Computed values

murdochite-type MnNi6O8 [Fm-3m]
functional: the filling of voids (a learned potential's choice of filling)
number of Li atoms inserted per formula unit: 1

TaSbO3 [P-1]
functional: a Pourbaix diagram (r²SCAN+D4, with tabulated energies of ions and oxides)
maximum percentage of non-O, non-H atoms lost to dissolution or gas evolution at pH 1 from −0.7 to 0.7 V: 50 %
volume ratio of oxygen-containing solid products to the parent phase at its least stable potential between −0.7 and 0.7 V at pH 1: 0.0
worst-case Pourbaix instability (pH = 1, E = −0.7 to 0.7 V): 0.53 eV per atom

CoPSi [Pmn21]
functional: DFT (PBE)
mean atomic volume: 13 A^3/atom

CdSnTe4Tl2 [I-42m]
functional: DFT (PBE)
ρ: 6.91 g/cm3
decomposition energy ΔEd (compound minus competing phases): 2 meV atom⁻¹
E_coh per atom: 2.51 eV per atom

MnS2 (manganese disulfide) [P21/m]
functional: DFT (PBE)
ρ: 3.07 g/cm3
E_coh per atom: 3.92 eV per atom
DOS(EF): 0.19 per eV per atom
expt.: MnS2 (Pa-3): density 3.46 g/cm³

CoO5Pb2V [Pnma], j: 0.3, double counting: following, kelvin: 600
functional: PBEsol+DMFT at 600 K with J = 0.3 eV
spectral weight on magnetic ions normalised to the total at the poorer edge of the DMFT energy gap, assigned 0 if there is no gap or a broad band sets it: 0.0 %

Cd3In2S6 [P3m1]
functional: HSE06 hybrid DFT
calculated minimum vertical gap between the valence and conduction bands: 1.49 eV

AlB2FeRh4Sc2 [P4/mbm]
functional: r2SCAN meta-GGA
magnetic moment: 0.0 μB per atom

PbSe (lead selenide) [Cmcm], gap: HSE06, wavelength: 589, thickness: 500
functional: r²SCAN+rVV10
calculated Kane parameter Ep for the transition across the lowest direct bandgap: 2.83 eV

F6MnRe [R3]
functional: r²SCAN+U
remark: the magnetic order is undecided
maximum atomic magnetic moment μ_max: 4.30 μ_B
net magnetization: 0.77 T
ferromagnetic stabilization energy relative to the lowest competing magnetic order: 0.0 meV per magnetic atom

SrB2O4 (strontium metaborate) [C2/c]
functional: r²SCAN+rVV10
bulk modulus K: 78 GPa

hexagonal FeMnP [P-62m]
functional: DFT (PBE)
ρ: 6.82 g/cm3
decomposition energy ΔEd (compound minus competing phases): 8 meV atom⁻¹
E_coh per atom: 4.65 eV per atom
DOS(EF): 0.63 per eV per atom

TlDy2SCl5 [C2/c]
functional: DFT (PBE)
ρ: 4.90 g/cm3
decomposition energy ΔEd (compound minus competing phases): 26 meV atom⁻¹

CuKSe4 [P212121]
functional: r2SCAN meta-GGA
magnetic moment: 0.0 μB per atom

Si3I6Cl2 [C2]
functional: rev-vdW-DF2
heat of formation: -0.4 eV per atom

Ba2Li2O6Te [R-3m]
functional: HSE06 hybrid DFT
decomposition energy ΔEd (compound minus competing phases): 2 meV atom⁻¹

Cu2ZnGeSe4 (copper zinc germanium selenide) [P-42c]
functional: HSE06 hybrid DFT
calculated minimum vertical gap between the valence and conduction bands: 0.57 eV
expt.: Cu2ZnGeSe4 (I-4): band gap 1.38 eV (powder, diffuse reflectance)

A-type Eu2O3 [P-3m1]
functional: r2SCAN meta-GGA
shear modulus: 54 GPa
modulus of elasticity: 143 GPa
expt.: Eu2O3 (C2/m): shear modulus 58.4 GPa (polycrystal, sonic resonance), Young's modulus 147.7 GPa (polycrystal, sonic resonance)

MgCo2O3 [C2/m], transition: Curie
functional: r²SCAN+U fit to orders, Monte Carlo
Curie point from a fit to magnetic orderings: 161 K

In2MnO4 [Fd-3m]
functional: r²SCAN+U
maximum atomic magnetic moment μ_max: 4.15 μ_B
net magnetization: 0.00 T
ferromagnetic stabilization energy relative to the lowest competing magnetic order: -10.9 meV per magnetic atom

MnF3 (manganese(III) fluoride) [C2/c]
functional: r²SCAN+U
Li intercalation capacity: 116 mAh/g
average voltage V_ave on Li uptake: 4.08 V

LiHoPtSn [F-43m]
functional: DFT (PBE)
heat of formation: -0.9 eV per atom

B2CGd [Pmma]
functional: r2SCAN meta-GGA
mean atomic volume: 11 A^3/atom

BiCsMg [P4/nmm]
functional: r2SCAN meta-GGA
ρ: 5.24 g/cm3
decomposition energy ΔEd (compound minus competing phases): -125 meV atom⁻¹
E_coh per atom: 2.19 eV per atom

InLaNi2 [Pmma]
functional: r2SCAN meta-GGA
shear modulus: 28 GPa
modulus of elasticity: 76 GPa

BrCrTe [P3m1]
functional: HSE06 hybrid DFT
calculated minimum vertical gap between the valence and conduction bands: 2.23 eV

Be2C6N6Os [P-31m]
functional: r2SCAN meta-GGA
ρ: 3.48 g/cm3
decomposition energy ΔEd (compound minus competing phases): 408 meV atom⁻¹
E_coh per atom: 5.92 eV per atom

LaLiSn2 [Cmcm], no spin
functional: r2SCAN meta-GGA
calculated band gap: 0.0 eV

LaMnSb2 [P4/nmm]
functional: r²SCAN+rVV10
heat of formation: -0.9 eV per atom

Ta5Si3N [P63/mcm]
functional: r2SCAN meta-GGA
magnetic moment: 0.0 μB per atom

F29Ni5Ra5 [P1]
functional: r²SCAN+U
mean atomic volume: 15 A^3/atom

Mn2MoO6Ta [R3]
functional: r²SCAN+U
ρ: 6.74 g/cm3
decomposition energy ΔEd (compound minus competing phases): 23 meV atom⁻¹